DFT results

amorphous In-Ga-Zn-O (In:Ga:Zn = 3:2:1), In atom (bonded to 6 O; 2.70 Å from the defect) at an O vacancy holding two H (charge +2; as one H on metal and a hydroxyl; the missing O was bonded to 2 In, 1 Ga and 1 Zn; nearest metals Ga at 1.9 Å, Zn at 2.4 Å, In at 2.7 Å, In at 3.0 Å and In at 3.7 Å)
functional: LAK on r2SCAN geometries
remark: such values missed their lab check, which had only other elements; a learned potential made the glass; the sign means little, as η is near 1
¹¹⁵In NQCC (C_Q): -243 MHz

NiSi2 (nickel disilicide) (space group Fm-3m), substrate-free layer, 0.72 nm thick, parallel to the (100) plane, 5 atomic planes, both outermost planes Si, [011] transport at 300 K
functional: PBEsol on rescaled r2SCAN geometries
remark: not checked against measurements
ballistic conductance per unit width for a Fermi level shift of -0.2 eV: 9.32 G₀/nm
ballistic conductance per unit width for a Fermi level shift of -0.1 eV: 9.21 G₀/nm
ballistic conductance per unit width for a Fermi level shift of +0.1 eV: 9.27 G₀/nm
ballistic conductance per unit width for a Fermi level shift of +0.2 eV: 9.37 G₀/nm

the gas-phase dissociation GaCl3(NMe3)⁺ (in loosely held pieces) → GaCl3 + NMe3⁺
functional: ωB97M-V//ωB97X-D3(BJ)
remark: not checked against measurements
reaction energy for dissociation at 0 K: 0.30 eV

neutral B atom interacting with a neutral Hg atom in vacuum, ΔE = E_pair − ΣE_atom, lowest electronic state identified
functional: scalar-relativistic ωB97M-V
remark: not checked against measurements
interatomic potential at 1.1 Å: 32.12 eV
interatomic potential at 1.2 Å: 20.57 eV
interatomic potential at 1.3 Å: 13.16 eV
interatomic potential at 1.4 Å: 8.346 eV
interatomic potential at 1.5 Å: 5.198 eV
interatomic potential at 1.6 Å: 3.148 eV

Ta(NMe2)5 adsorbed on Si(100)-(2×1), with one NH2 and one H on each dimer, and every NH2 on the same side of the row, coverage 0.85 per nm², intact
functional: ωB97M-V//r2SCAN+rVV10
remark: not checked against measurements
energy of adsorption, negative when adsorption is favorable: -0.79 eV

free-standing (001) slab of polar orthorhombic (Pca21) HfO2 with 6 cation layers, slab at -3% equibiaxial strain, polar axis along [001], coverage of 1 OH⁻ (positive face) and 1 H⁺ (negative face) per 25 Å²
functional: r2SCAN+rVV10
remark: not checked against measurements
mid-film polar off-centering as a proportion of bulk, measured along the bulk off-centering direction: 103 %
in-plane polar displacement of cations relative to anions at the film centre (magnitude): 0.009 Å
polar displacement Δz (cation minus anion) in the central layers of the slab, toward the positive surface: 0.314 Å

free-standing (101) slab of polar orthorhombic (Pca21) Hf0.5Zr0.5O2 with 10 cation layers, c-axis polarization, alternating hafnium and zirconium planes, uncovered surfaces
functional: LDA on r2SCAN+rVV10 geometries
remark: not checked against measurements; includes the effect of the field from its faces' net charge
slab energy in excess of the bulk crystal divided by the total area of both surfaces: 2.117 J/m^2
energy above the bulk monoclinic (P21/c) polymorph: 529.7 meV per cation

alpha-Al2O3 (space group R-3c), interstitial H next to interstitial O, charge +1, atom: Al with 6 O at 1.76 to 2.29 Å, 2.1 Å from the defect
functional: PBEsol ΔSCF on r2SCAN geometries
remark: such values missed their lab check, which had only other elements
Al 2p core-electron binding energy shift (ΔCEBE) relative to the pristine lattice: 0.67 eV

HfMoGe (space group Pnma), geometry optimized at the r²SCAN level, axis convention b < a < c
functional: LAK
specific Sharvin conductance, (111) plane: 0.292 ×10¹⁵ S/m²

peroxo species hosting self-trapped holes (charge state +2) in the amorphous phase of In2O3, on atoms within a few Å of an O site at the VBM, initial O–In bond lengths 2.03, 2.07 and 2.07 Å, EF at the CBM, relative to the pristine film
functional: r²SCAN
remark: a learned potential made the glass; not checked against measurements, and a related check on crystals missed; one site in one model
energy required to form the defect in charge state +2: 1.73 eV

a-InGaZnO4 (cooling rate 270 K/ps), Zn atom (neighbours O at 1.89, 1.92, 2.15 and 2.38 Å; nearest metal Zn at 3.03 Å; 1.73 Å from the defect) at an O vacancy (charge +2; the missing O was bonded to 1 In, 1 Ga and 1 Zn; nearest metals Zn at 1.7 Å, In at 2.1 Å, Ga at 2.9 Å, Zn at 3.2 Å and Zn at 3.5 Å)
functional: HSE06 ΔSCF on r2SCAN geometries
remark: not checked against measurements; a learned potential made the glass; includes a lasting rearrangement of the glass; without the cell's charged background, about 0.2 eV higher per unit of positive charge
Zn 2p core-level shift (CLS) from the mean Zn binding energy in the pristine film: 0.77 eV

beta-gallium(III) oxide (space group C2/m), Ca_i migration, path: the lowest for long-range travel along one line, charge +2
functional: HSE
remark: a rival form or path lies close; not checked against measurements
migration volume (positive if pressure raises the barrier): 3.9 Å^3
rate of change of the diffusion barrier with equibiaxial tensile strain in the (001) plane: -186 meV/%
strain coefficient of the migration energy under uniaxial tension along [100]: -113 meV/%

gaseous Rh(cyclo[C(CH2CH2)CHCHCHCH])(chd), chd: 1,3-cyclohexadiene
functional: ωB97X-D3(BJ)
permanent electric dipole moment (μ): 0.27 D

rutile TiO2 with 1 Ti replaced by Al and 1 interstitial hydrogen in a supercell of 8 formula units, most stable configuration found, (001)-oriented film, 0% in-plane biaxial strain, P1 symmetry
functional: r2SCAN+rVV10
remark: not checked against measurements
total-energy difference (strained minus stress-free cell): 0.0 meV per formula unit
mean in-plane stress σ∥ (tension positive): 0.0 GPa

Co2B (dicobalt boride) (space group I4/mcm)
functional: rev-vdW-DF2
remark: only collinear orders in a small cell were searched
net magnetic moment per f.u.: 1.92 Bohr magnetons
maximum local magnetic moment: 0.98 Bohr magnetons
observed: ordered moment = 0.76 μB (tetragonal I4/mcm, for Co, magnetization)

an N vacancy near the interface of Si3N4 on the polar faces of Al0.25Ga0.75N, 1.4 Å into the amorphous Si3N4 from interface 2, the N face, (000-1), of Al0.25Ga0.75N against Si3N4, at a site bonded to 3 Si
functional: HSE
remark: one site in one model; a metastable level; not converged with the cell's size; this method missed its lab check; includes rebonding
vertical trap level above EV of Al0.25Ga0.75N, charge state 0 → -1: 4.29 eV
reorganisation energy released in charge state -1 after vertical charge transition from 0: 1.88 eV
vertical trap level above EV of Al0.25Ga0.75N, charge state -1 → 0: 1.06 eV
reorganisation energy released in charge state 0 after vertical charge transition from -1: 1.35 eV
total mass-weighted displacement, 0/-1: 7.0 amu^½ Å

carbon impurity at the CSL Σ9 (221)[1-10] symmetric tilt boundary in fcc rhodium, 0.87 nm² per solute atom
functional: r²SCAN
remark: only its sign was checked against measurements; the host has moments that may be an artifact
ΔW_sep per solute atom (Rice-Wang), solute at the most stable site of either fracture surface, negative for embrittlement: -0.31 eV
segregation-induced change in ideal work of fracture per unit area, solute at its most stable site on either fracture surface: -0.06 J/m^2

dissociative electron attachment to gas-phase Ta(SH)3 producing Ta(SH)2⁻ and SH
functional: ωB97M-V//ωB97X-D3(BJ)
remark: not checked against measurements; a ground state's spin is unsure; the neutral has a lower form
thermochemical onset at 0 K: 2.48 eV

ZrO2 with the monoclinic P21/c crystal structure, εxx = εyy = -3% referred to the polar phase's (111) plane, this phase's own lowest-energy orientation
functional: HSE06 on r2SCAN+rVV10 geometries
remark: not checked against measurements
shift of the highest occupied level from its position in the polar Pca2_1 film, using anion alignment: -0.06 eV
E_CBM − E_CBM(polar Pca21 film), aligned at the anions: -0.11 eV

the reaction CHCHCHCHCH* → CHCHCHCCH* + H* on Si-terminated NbSi2(10-12)
functional: optB88-vdW//rev-vdW-DF2
remark: not checked against measurements
reaction energy with each species adsorbed separately: -0.50 eV

amorphous In-Ga-Zn-O (In:Ga:Zn = 1:1:2), O atom (bonded to 2 In and 2 Zn; 3.15 Å from the defect) at interstitial H (charge -1; as H on metal; nearest metals Zn at 1.6 Å, Zn at 1.9 Å, Zn at 2.6 Å, Ga at 2.8 Å and Zn at 3.2 Å)
functional: HSE06 on r2SCAN geometries
remark: such values missed their lab check; a learned potential made the glass; usually not the lowest form at this charge
¹⁷O quadrupole coupling constant (C_Q): -1.84 MHz

the reaction OH* → H* + O* on Si-terminated hexagonal MoSi2(10-11)
functional: optB88-vdW//rev-vdW-DF2
remark: the same calculation in rev-vdW-DF2 missed its lab check
forward activation barrier from the adsorbed reactant: 0.89 eV

Si-site Ni at the (011) twin boundary in the C54 phase of TiSi2, Γ = 1/1.13 atoms/nm², orthorhombic axes labelled so that a < b < c
functional: GGA-PBEsol
remark: not checked against measurements; the fracture surfaces are metastable
ΔW_sep per solute atom (Rice-Wang), solute at the most stable site of either fracture surface, negative for embrittlement: -0.68 eV

the aqueous cleavage of the Si-N bond of Si(OH)2-NH in the ring Si(OH)2NH(SiH2NH)2 (a cluster model of silicon nitride) by HF with H3O⁺, 3 further explicit waters, etchant at 1 mol/L, its parts already together, associative path
functional: LC-ωPBE-D3(BJ)/SMD//B3LYP-D4
remark: this method missed its lab check; the change with temperature is unreliable; ωB97M-V's Si-N barriers are far below those from measured etch rates
log10(k_Eyring/s⁻¹) per bond at 80 °C with 1 mol/L pre-associated etchant: 7.9

bare Cu(111) surface, reaction HfCp2Me2 → HfC11H13* + CH3* (HfCp2Me2 = bis(cyclopentadienyl)dimethylhafnium), 0.88 nm² supercell
functional: RPBE//r2SCAN+rVV10
remark: not checked against measurements
ΔEr for forming the adsorbed products from the non-interacting reactants: 1.48 eV

gaseous Zn(OtBu)2, name: bis(tert-butoxo)zinc
functional: ωB97M-V without VV10//ωB97X-D3(BJ)
magnitude of the dipole moment: 1.47 D

splitting of Fe(C4H6)(CO)⁺ in vacuum into neutral Fe(C4H6) and the CO cation, ligand: butadiene
functional: ωB97M-V//ωB97X-D3(BJ)
remark: not checked against measurements
reaction energy for dissociation at 0 K: 9.31 eV

SrBi3 (space group Pm-3m), r2SCAN-relaxed structure
functional: HSE06 + Boltzmann transport with a constant mean free path
remark: not checked against measurements; without dispersion, so weakly bound layers or chains may lie too far apart
[ρ(B) − ρ(0)]/ρ(0) (orbital, B ⊥ J, mean of three axes, Bλ = 100 T nm): 1.6 %
[ρ(B) − ρ(0)]/ρ(0) (orbital, B ⊥ J, mean of three axes, Bλ = 1000 T nm): 40 %
ordinary (orbital) longitudinal magnetoresistance averaged over three axes at a field–mean-free-path product of 100 T nm: 0.70 %
ordinary (orbital) longitudinal magnetoresistance averaged over three axes at a field–mean-free-path product of 1000 T nm: 12 %

NaCl (sodium chloride) (space group Fm-3m), brittle cleavage parallel to the (110) crystallographic plane, interlayer spacing 1.98 Å at the cut, mixed Na/Cl termination on both faces
functional: r²SCAN
decohesion energy without relaxation at a separation of 1.05 Å beyond the equilibrium interplanar spacing: 0.415 J/m^2
decohesion energy without relaxation at a separation of 1.4 Å beyond the equilibrium interplanar spacing: 0.544 J/m^2
decohesion energy without relaxation at a separation of 1.9 Å beyond the equilibrium interplanar spacing: 0.677 J/m^2
decohesion energy without relaxation at a separation of 2.6 Å beyond the equilibrium interplanar spacing: 0.775 J/m^2
decohesion energy without relaxation at a separation of 3.6 Å beyond the equilibrium interplanar spacing: 0.831 J/m^2
unrelaxed cleavage energy at full separation: 0.858 J/m^2

polar orthorhombic (Pca21) Hf0.5Zr0.5O2 with Si on 6.25% of the cation sites, (111) film at 0% biaxial strain, one quasi-random Hf15Zr15Si2O64 cell, uniform polarization reversal through the tetragonal structure
functional: r2SCAN+rVV10
remark: the tetragonal structure is distorted
average anion displacement during polarization switching, measured against the cations: 0.472 Å
effective charge of an anion over its travel: -1.95 e

bare Ru(0001), reaction HfCp(NMe2)3 → Hf(C5H5)(NMe2)2* + NMe2* (HfCp(NMe2)3 = (cyclopentadienyl)tris(dimethylamido)hafnium) at a full inhibitor layer of (dimethylamino)trimethylsilane (bound by SiMe3(NMe2) → SiC5H14N* + ½ H2; 1.9 per nm²), 1.57 nm² cell
functional: optB88-vdW//r2SCAN+rVV10
remark: not checked against measurements; the inhibitors move aside, over an unknown barrier
ΔEr for forming the adsorbed products from the non-interacting reactants: 0.70 eV

gas-phase reaction SiBr2(CH3)2 → SiBr(CH2)(CH3) + HBr
functional: transition-state theory on ωB97M-V//PBE0-D3(BJ) with Lindemann falloff
remark: this method missed its lab check on main-group rates; the saddle lies below the separated products
base-10 logarithm of the reaction rate constant in s⁻¹ at 300 °C in N2 at 100 Pa: -15.0